DFT results

We ran DFT (r2SCAN) on ordered YAs₀.₅Sb₀.₅ [P-6m2, hexagonal] and found that its volume is 27.7 Å³/atom. We ran DFT (r2SCAN) on Al₂Mg₃SiO₈ [Cm, monoclinic] (-0.5% biaxial strain in the (010) plane) and found that its energy relative to the unstrained cell is 0.555 meV/atom and its mean in-plane stress, positive in tension is -1.481 GPa. We ran SCAN on dicobalt nitride [P4₂/mnm, tetragonal] and found that its density of states within about 0.2 eV of the Fermi level is 0.789 states/eV per atom. We ran revPBE0 on Ag₄SeF₂ [I4/mmm, tetragonal] (on the lattice of Ag4SF2) and found that its calculated smallest direct gap is 4.011 eV. We ran HSE06+D3 on C₂₀H₁₆Br₂ [P-1, triclinic] (at 3 GPa) and found that its lattice constant a is 3.996 Å, its lattice constant b is 7.202 Å, its lattice constant c is 12.14 Å, its density is 2.024 g/cm³, its mean distance to the nearest neighbour is 1.176 Å and its shortest distance from H to its first shell of neighbours is 1.079 Å. When hafnium oxide [P3₁21, trigonal] is calculated with PET-OMat-S (machine-learned potential), the volume is 24.9 Å³/atom. In experiments on HfO2 (P21/c), the volume is 11.53 Å³/atom (diffraction). We ran DFT (r2SCAN) on Nb2Co [P-3m1] (-3% biaxial strain in the (0001) plane, other dimensions held) and found that its magnetic moment is 0.41 μB/atom. When SnNb₂Se₆ [C2/m, monoclinic] is calculated with rVV10, the density of states within about 0.2 eV of the Fermi level is 0.498 states/eV per atom. We ran SG4 on Al₃CuPt₄ [P2/m, monoclinic] (on the lattice of Ag4CuAl3) and found that its density of states within about 0.2 eV of the Fermi level is 0.322 states/eV per atom. When GaNb₄C₂P [P-6m2, hexagonal] (at 4.5 GPa) is calculated with LDA+SOC, the calculated band gap is 0.00 eV. We ran r2SCAN+rVV10 on Al₂NiRu₄W [R-3m, rhombohedral] and found that its volume is 13.3 Å³/atom. When orthorhombic potassium niobate is calculated with WC (remark: doubtful), the hole mass (harmonic mean over directions) is 1.631 m_e.